According to DFT-LDA, MgAu₂Al [Fm3̄m] (remark: doubtful) has a mean Fermi velocity of 13.42 10⁵ m/s. According to HSE06 hybrid DFT, SrCa₅Ir₂O₁₂ [P1] has a calculated band gap of 1.6 eV. According to r2SCAN meta-GGA, CsRbNiF₅ [Imm2] has a volume of 20 Å³/atom. According to r²SCAN+D3(BJ), CaAsS₃ [R3̄] has a volume of 25 Å³/atom. At the r2SCAN meta-GGA level, Rh₂Cu₃ [R3̄m] shows a volume of 13 Å³/atom. At the DSH level, Na₂TeF₆ [P312] shows a median energy of the optical transitions of 12.71 eV. According to MACE-MPA-0 (machine-learned potential), Hf₂TlN [R3m] has a lowest optical phonon at the zone centre (negative if imaginary) of 43.79 cm⁻¹. According to r2SCAN meta-GGA, Ti₆CrAl₅ [P2/m] has a mean distance from the Cr site to its 12 nearest neighbours of 2.778 Å. According to SevenNet-l3i5 (machine-learned potential), PbSn4Se5 [C2/m] has a shear modulus (Hill average) of 21.17 GPa, a Young's modulus (Hill average) of 55.10 GPa, a Poisson's ratio (Hill average) of 0.301, a longitudinal speed of sound in a polycrystal of 3.431 km/s, a transverse speed of sound in a polycrystal of 1.829 km/s and an elastic Debye temperature of 199.7 K. According to PET-OMat-S (machine-learned potential), TiAg [R3̄m] has an energy of formation of 0.1 eV/atom. Experiment gives TiAg (P4/nmm) a formation enthalpy of -3.199 kJ/mol (powder, direct synthesis calorimetry). At the PET-MAD-S 1.6+D3(BJ) (machine-learned potential) level, Be2HgZn2Te5 [I-4m2] shows a lowest optical phonon at the zone centre (negative if imaginary) of 27.96 cm⁻¹. At the PET-OMat-S (machine-learned potential) level, PdNb2O6 [C2/m] shows a lowest optical phonon at the zone centre (negative if imaginary) of -201.8 cm⁻¹. At the GLLB-SC level, InGa₅Al₂As₈ [C2] (pressurized to 1.5 GPa) shows a calculated band gap of 1.4 eV. According to HSE06 hybrid DFT, MgIn₂SiN₄ [I4̄2m] has a volume of 13 Å³/atom. According to r²SCAN+D3(BJ), ZrPtSe3Te [Cm] (at 1.5 GPa) has a lattice constant a of 13.88 Å, a lattice constant b of 3.724 Å, a lattice constant c of 6.242 Å, a density of 7.446 g/cm³, a mean distance to the nearest neighbour of 2.575 Å and a shortest distance from Se to its first shell of neighbours of 2.527 Å. At the PBEsol+U level, LuMn₂Sn₂ [I4/mmm] (remark: not the ground state) shows a calculated band gap of 0.0 eV. According to r2SCAN meta-GGA, SbAlO₃ [R3m] has a volume of 11 Å³/atom. At the HSE06 hybrid DFT level, hexagonal titanium diboride (sheared by +3.38% between the [11̄00] and [112̄0] axes) shows a calculated band gap of 0.0 eV. Experimentally, unstrained TiB2 (P6/mmm) has a band gap of 0 eV (a metal, no gap). According to EAM (force field), W₄Ni [I4/m] has a lowest optical phonon at the zone centre (negative if imaginary) of 124.0 cm⁻¹. According to B3LYP, YAlCl6 [C2] (+2% biaxial strain in the (001) plane) has a calculated smallest direct gap of 6.133 eV. At the r2SCAN meta-GGA level, Mg₈SeTe₇ [Fmm2] ((100) biaxial strain, ε = +1.5%) shows a volume of 33 Å³/atom. According to DFT (PBEsol), Ir₂CoPdSi₂ [P3m1] has an energy of formation of -0.4 eV/atom. At the HISS level, KIrS₂ [P3̄m1] shows a bulk modulus of 83 GPa. At the MS-B86bl level, CdPbSeTe [P4/nmm] (at 4 GPa) (remark: doubtful) shows a reflectance at 589 nm of 54.90 %, a refractive index at 589 nm of 4.887 and an extinction coefficient at 589 nm of 2.947. At the MACE-MPA-0 (machine-learned potential) level, CaLaPd2Pb2 [P-3m1] shows a bulk modulus of 53 GPa. According to HSEsol, AsS2 [P63/mmc] (remark: doubtful: it includes the strain energy of another functional's geometry) has an energy relative to the P21 structure of 527.9 meV/atom. At the RPA@PBEsol level, PtNi₂ [P3̄m1] (remark: doubtful: it includes the strain energy of another functional's geometry) shows an energy of formation of 0.0 eV/atom. According to HSE06 hybrid DFT, HfV₃O₆ [R3̄] has a calculated band gap of 2.3 eV. At the r²SCANh level, In₂Al₂AsSb₃ [Fmm2] shows a volume of 30 Å³/atom. According to DFT (PBEsol), CGeSi3 [C2/m] has a volume of 16 Å³/atom. According to PET-OMAD-S (machine-learned potential), Pb5CdSeTe5 [P3m1] has a bulk modulus of 43 GPa. According to rSCAN, Sc5As4Te [Immm] (remark: doubtful: it includes the strain energy of another functional's geometry) has an energy of formation of -1.6 eV/atom.